DFT results

1. cubic barium difluoride: an estimate of Ce³⁺'s light (r²SCAN+U ΔSCF and a learned potential's force constants) estimated Ce³⁺ Stokes shift 0.15 eV, estimated bandwidth of each component of the Ce³⁺ emission doublet at 300 K 154 meV
2. GdGe2O7Sc (No. 5): an estimate of Ce³⁺'s light (r²SCAN+U ΔSCF and a learned potential's force constants) estimated Ce³⁺ Stokes shift 0.21 eV, estimated bandwidth of each component of the Ce³⁺ emission doublet at 300 K 192 meV